- monoclinic ordered Hf0.25Ti0.75O2 (Cm), -1% biaxial strain in the (100) plane: DFT-PBEsol electron effective mass m* 1.01 m₀
- monoclinic ordered Ge0.25Si0.75C (Cm): DFT-PBEsol calculated band gap 0.00 eV
- InGa2Al2Sb5 (Cm): DFT (LDA) calculated band gap 0.49 eV
- Mg2HgSe2S (Cmc21): HSE06@PBE calculated Eg (direct) 2.481 eV
- ZnSiN2 (P3m1): revPBE mh* (harmonic average over directions) 0.613 m₀
- hexagonal WTiS2Te2 (P-6m2): PBE+D3(BJ) density ρ 7.410 g/cm3, average nearest-neighbour interatomic distance 2.600 Å, unit-cell parameter a 3.260 Å, lattice constant c 13.42 Å, average Ti-site bond length (6 nearest neighbors) 2.769 Å
- Au2PdPbO4 (I-4m2): SevenNet-0 (machine-learned potential) formation enthalpy -0.16 eV atom⁻¹
- rhombohedral NaNbO3 (R3c): HSEsol calculated Eg (direct) 4.154 eV; vs measured: NaNbO3 (Pbcm): smallest direct gap = 4.45 eV (295 K, spectroscopic ellipsometry)
- monoclinic Cd2Zn2Se3Te (Cm), -4.5% biaxial strain in the (001) plane: SevenNet-0 (machine-learned potential) average volume per atom 26.9 Å³ per atom
- orthorhombic Y5Fe5In (Cmcm): DFT-PBE magnetization M 0.21 Bohr magnetons per atom
- cubic NiTi2 (Fm-3m): SevenNet-l3i5 (machine-learned potential) softest optical mode frequency at q = 0 (negative if unstable) 195.4 cm-1
- CdZnSSe (Cm), +1.5% biaxial strain in the (010) plane: HSE06@PBE calculated band gap 1.73 eV; vs measured: Cd0.5Zn0.5S0.5Se0.5 (wurtzite, P63mc): band gap = 2.43 eV (film, 300 K, optical transmission)